Calculated properties

Bi₂STeI₂ (Pm, monoclinic), atomically thin sheet, 1L; GW (G0W0@PBEsol); theoretical bandgap 2.53 eV
Ni2CuIn (I-4m2), (100) surface, 5.6 Å film; HSE06; theoretical bandgap 0.00 eV
Ti6MoCu (I4/mmm), (100) surface, 4.3 Å film; HSE06; theoretical bandgap 0.00 eV
SiAsS (P1̄, triclinic); r2SCAN; theoretical bandgap 1.55 eV
SnP₂ (Pa3̄, cubic); HSE06; theoretical bandgap 0.00 eV
Cr₂AlC (R3m, rhombohedral), (112̄0) slab, 5.6-Å-thick slab; r2SCAN (remark: doubtful); theoretical bandgap 0.00 eV [experiment: bulk Cr2AlC (P63/mmc): band gap = 0 eV (a metal, no gap)]
HfNi₆Ge₆ (P6/mmm, hexagonal), (101̄1) slab, 3.8-Å-thick slab; HSE06; theoretical bandgap 0.00 eV
ordered Ga₀.₄Al₀.₆Sb (I4̄m2, tetragonal); r2SCAN; theoretical bandgap 1.17 eV
orthorhombic CaNbO₃, (100) slab, 11.3-Å-thick slab; HSE06; theoretical bandgap 0.00 eV
La₃Cu (Imm2, orthorhombic), (100) slab, 9.0-Å-thick slab; HISS; theoretical bandgap 0.00 eV
Ti₃Zn₂Ga (Cmmm, orthorhombic); LDA; theoretical bandgap 0.00 eV
Ir2ZnAl (Fm-3m), (110) surface, 10.6 Å film; WC; theoretical bandgap 0.00 eV
Sr₅V₄O₁₅ (P3̄m1, trigonal); HSE06; theoretical bandgap 2.73 eV
CaPdPtAu4 (I-4m2); PBEsol; theoretical bandgap 0.00 eV
B₂CS (I4̄2d, tetragonal), (110) slab, 7.3-Å-thick slab; LDA; theoretical bandgap 0.62 eV
In₅N₂As₂Sb (Cm, monoclinic), (010) slab, 4.0-Å-thick slab; HSE06; theoretical bandgap 2.18 eV